First-principles data

| crystal | space group | system | measured | method | remark | result |
|---|---|---|---|---|---|---|
| Mg2MoInO6 | R3, #146 | -1% biaxial strain in the (0001) plane | - | DFT-HSE06 | - | volume 11 Å³ per atom |
| CsCuAs | C2/m, #12 | - | - | DFT-r2SCAN | - | ΔHf -0.4 eV atom⁻¹ |
| Pb2Si7C | R3m, #160 | - | - | DFT-PBEsol | - | calculated band gap 0.0 eV |
| Co3AgAu2Sb6 | R-3, #148 | - | - | PET-OMat-S (machine-learned potential) | - | shear modulus (VRH average) 32.65 GPa; E_Hill 87.54 GPa; elastic modulus C11 139.8 GPa; elastic modulus C12 71.93 GPa; elastic modulus C13 62.47 GPa; elastic modulus C33 150.9 GPa |
| Sc5Ru4In | P4/mmm | - | - | r2SCAN-L | - | DOS near EF (about ±0.2 eV) 0.592 states/eV per atom |
| Sr2CaMgCu4As4 | C2/m | - | - | PET-OMat-S (machine-learned potential) | - | shear modulus (VRH average) 35.88 GPa; E_Hill 90.27 GPa; Poisson's ratio (Voigt–Reuss–Hill average) 0.258; longitudinal wave speed cL in a polycrystal 4.540 km s⁻¹; S-wave velocity of the polycrystalline material 2.593 km s⁻¹; Debye temperature from elastic constants 313.1 K |
| AuCuSb | P213, #198 | - | - | DFT-HSE06 | - | DOS near EF (about ±0.4 eV) 0.295 states/eV per atom |
| YVO4 | I41/amd | -2% biaxial strain in the (100) plane | - | DFT-r2SCAN | - | ⟨σ∥⟩ (tension positive) -7.473 GPa |
| As2SSe2 | R-3m, #166 | +1.2% uniaxial strain along [11-20] | - | HSE06+D3 | - | electron effective mass m* 0.15 m_0 |
| manganese aluminum germanide | Pmmn, #59 | spins up-up-down-down | MnAlGe (P4/nmm): ordered moment = 1.4 μB (powder, for Mn, neutron diffraction) | DFT-HSE06 | - | DOS near EF (about ±0.4 eV) 0.231 states/eV per atom; maximum local spin moment 3.250 μ_B |
| Ba6SnO8 | Fm-3m | on the lattice of Sr6SnO8 | - | SevenNet-0 (machine-learned potential) | - | longitudinal wave speed cL in a polycrystal 5.647 km s⁻¹; S-wave velocity of the polycrystalline material 2.435 km s⁻¹; Debye temperature from elastic constants 313.8 K |
| Ni2Se3 | R-3m | - | - | PBEsol+DMFT | - | largest persistent d-electron local moment in the paramagnet 0.123 μ_B; max. instantaneous d moment 1.083 μ_B; effective mass enhancement 1.272 |
| IrSi2 | Fm-3m, #225 | on the lattice of CoSi2 | - | DFT-r2SCAN | - | average nearest-neighbour interatomic distance 2.301 Å; average Ir-site bond length (8 nearest neighbors) 2.301 Å |
| BaSr2RhO5 | Immm, #71 | - | - | DFT-PBEsol | - | ΔHf -2.3 eV atom⁻¹ |
| CdZn4S2Se3 | Imm2, #44 | - | - | DFT-HSE06 | - | calculated band gap 2.2 eV |
| MnReB8 | P2/m, #10 | - | - | DFT-HSE06 | - | DOS near EF (about ±0.2 eV) 0.125 states/eV per atom; spin polarization around the Fermi energy 22.67 %; maximum local spin moment 1.697 μ_B |
| Ti2AuAg | I4/mmm, #139 | - | - | EAM (force field) | without LO-TO splitting | maximum zone-center phonon frequency (no LO-TO splitting) 235 cm^-1 |
| IrCo5 | P-62m, #189 | - | - | WC | - | magnetic moment per atom 1.4 μB per atom |
| Sc4TiCd5 | P4/mmm | -1% biaxial strain in the (110) plane | - | DFT-PBEsol | - | magnetic moment per atom 0.1 μB per atom |
| cubic SrVO3 | Pm-3m | - | - | SCAN | doubtful | magnetic moment per atom 0.2 μB per atom |
| Mn3Si2Te6 | P-31c | at 6 GPa | Mn3Si2Te6 (trigonal, P-31c) at ambient pressure: a = 7.035, c = 14.243 Å (300 K, synchrotron powder XRD) | DFT-PBEsol | not the ground state | a 6.909 Å; c-axis length 11.32 Å; density ρ 7.000 g/cm^3; average nearest-neighbour interatomic distance 2.510 Å; shortest Mn–neighbor distance in the first coordination shell 2.647 Å; maximum first-shell Mn–neighbour separation r_max 2.716 Å |
| Ta2Mo9 | C2/m, #12 | +0.75% shear strain between [001] and [010] | - | DFT (LDA) | - | calculated band gap 0.0 eV |
| Sc5GaTe4 | I4/m, #87 | at 0.5 GPa | - | SCAN | - | DOS near EF (about ±0.2 eV) 0.482 states/eV per atom |
| Rb3VSeTe3 | R3m, #160 | - | - | DFT-PBEsol | - | electron effective mass m* 1.08 m_0 |
| TaW2Mo5 | P4/mmm, #123 | - | - | EAM (force field) | - | shear modulus (VRH average) 122.0 GPa; E_Hill 319.1 GPa; highest phonon frequency at q = 0 for the cell used in the calculation 272.3 cm^-1; energy difference ΔE with respect to the I4/mmm ordered configuration 0.178 meV atom⁻¹; Poisson's ratio (Voigt–Reuss–Hill average) 0.308; longitudinal wave speed cL in a polycrystal 5.743 km s⁻¹ |
| Rb3CoH6 | Fm-3m, #225 | +2.4% biaxial strain in the (111) plane, other dimensions held | - | TASK | - | electron effective mass m* 0.85 m_0 |
| PdPtNi4B2 | Amm2, #38 | - | - | DFT-HSE06 | doubtful: it relaxed to a cell whose proportions differ from the given one's by over 8% | calculated band gap 0.0 eV |
| CuWS4 | P2/c, #13 | - | - | OFR2 | - | calculated band gap 0.0 eV |
| RbIn2GaI4 | P2/m, #10 | - | - | DFT (LDA) | - | volume 38 Å³ per atom |
| Ba2SrUO6 | Fm-3m, #225 | - | - | r2SCAN0 | - | calculated minimum direct band gap 5.260 eV |
| Pt2NiAgAl8 | P2/m, #10 | - | - | DFT-HSE06 | doubtful: it includes the strain energy of another functional's geometry | ΔHf -0.4 eV atom⁻¹ |
| InAlTe2 | Cm | -1.5% uniaxial strain along [100] | - | SevenNet-l3i5 (machine-learned potential) | - | strain energy 0.773 meV atom⁻¹; uniaxial normal stress (compression negative) -0.496 GPa |